Simulation summary

With r2SCAN, we obtain for Lu3Ru9Be2B4 in P6/mmm a cell volume per atom of 13.2 A^3/atom. With PBE, we obtain for Rb2KBiF6 in Fm-3m a cell volume per atom of 22.5 A^3/atom. In the lab, it shows a volume of 20.56 Å³/atom (diffraction). With HSEsol, we obtain for RbCdAs in P4/nmm a cell volume per atom of 28.6 A^3/atom. With PBE, we obtain for Ta2CTe2 in P-3m1 a cell volume per atom of 21.1 A^3/atom. With r2SCAN+rVV10, we obtain for Be2AsO2 in P3 a cell volume per atom of 13.8 A^3/atom. Calculations on Li2MgTiO4 in I-4m2 with PBE yield a cell volume per atom of 9.2 A^3/atom. With r2SCAN, we obtain for Nb3Ru5B2 in P4/mbm a cell volume per atom of 13.3 A^3/atom. Calculations on NaAu3Se2 in P-3m1 with HSE06 yield a cell volume per atom of 28.2 A^3/atom. With PBE0, we obtain for GdScWO6 in Pna21 a cell volume per atom of 12.3 A^3/atom. Calculations on Sr6Sn2OF in Fm-3m with r2SCAN yield a cell volume per atom of 27.8 A^3/atom. With PBE, we obtain for BiOF in P4mm a cell volume per atom of 16.2 A^3/atom. When BiOF (P4/nmm) is measured, the volume is 14.66 Å³/atom (diffraction). With r2SCAN, we obtain for LiFeF4 in P2/c a cell volume per atom of 11.8 A^3/atom. With r2SCAN, we obtain for Ba4Ir4CdTl in Pmmm a cell volume per atom of 26.9 A^3/atom. With r2SCAN+U, we obtain for Cs3Mo2F9 in P63/mmc a cell volume per atom of 20.7 A^3/atom. Calculations on Fe2GeSe5 in C2 with BEEF-vdW yield a cell volume per atom of 26.6 A^3/atom. Calculations on Mg3N2 in P-4m2 with r2SCAN yield a cell volume per atom of 13.1 A^3/atom.